Crystal	Space group	System	Functional	Calculated VBM–CBM gap [eV]	lab value
Ba2GaNbO6	P4/mmm	-	HSE06 hybrid DFT	2.08	-
2H-tantalum(IV) selenide	P63/mmc	-	rev-vdW-DF2	0.00	band gap 0 eV (a metal, no gap)
Zn2CrSe4	P-42m	-	PBEsol+DMFT	0.00	-
LaCoAs	I41md	in the unit cell of LaPtAs	PBEsol+DMFT	0.00	-
L12 TaCo3	Pm-3m	+1.5% shear strain between [001] and [110]	WC+SOC	0.00	-
O'3-sodium nickel dioxide	C2/m	biaxial ε_∥ = +1.5%, (001) plane	LDA+U	0.45	-
V4Co5Bi5	I-4	-	LAK	0.98	-
Zr3TiNb2Ge4	Amm2	[001]–[010] shear strain: +6.75%	DFT (PBEsol)	0.00	-
AuInS2	P42/m	-	HSE06 hybrid DFT	3.77	-
Pt2Si3	P63/mmc	+3% biaxial strain parallel to (10-10), zero out-of-plane strain	DFT (PBEsol)	0.00	-
LuScCu2O2Se2	P4mm	P = 5 GPa	HSE06 hybrid DFT	2.42	-
Nb3InN	Cmcm	-	AM05	0.00	-